Computed values

The (1 0 0) face of low cristobalite (silicon dioxide) (5.1 Å thick) was studied in HSE06@PBE, where its calculated smallest direct gap equals 7.584 eV. Experiment gives bulk SiO2 (P42/mnm) an optical gap of 8.75 eV (single crystal, 290 K, optical absorption threshold).
Within PBE0@PBE, the (10-10) face of wurtzite gallium(III) nitride (P63mc, no. 186) (11.0 Å thick) is found to have a calculated smallest direct gap of 3.534 eV. Experiment gives bulk GaN (2H, P63mc) a band gap of 3.4 eV.
Within rev-vdW-DF2, a sheet of SnGeSe2 (Pmc21) (1 layer) is found to have a calculated smallest direct gap of 1.177 eV.
A two-dimensional structure of ordered Zr0.5Ti0.5NCl (Pmm2, no. 25) (1 layer thick) was studied in PBE+D3(BJ), where its calculated smallest direct gap equals 1.036 eV.
Within r2SCAN+rVV10, Ga3P2Sb (Imm2, no. 44) is found to have a calculated smallest direct gap of 0.825 eV. In experiments on Ga3P2Sb (alloy, F-43m), the band gap is 1.7 eV (film, spectroscopic ellipsometry).
Within LAK, the (0 0 1) face of ordered Ge0.5Si0.5O2 (P21/c, no. 14) (7.0 Å thick) is found to have a calculated smallest direct gap of 3.786 eV.
The (10-10) face of silver(I) chloride (AgCl) (P63mc, no. 186) (14.6 Å thick) was studied in HSE06@PBE, where its calculated smallest direct gap equals 2.765 eV. In the lab, bulk AgCl (Fm-3m) shows a smallest direct gap of 5.1 eV (roughly, at an unstated temperature, from the absorption edge).
Within r2SCAN+rVV10, a two-dimensional structure of Ta2Se5 (Pmmn, no. 59) (thickness of 2 layers) is found to have a calculated smallest direct gap of 1.034 eV.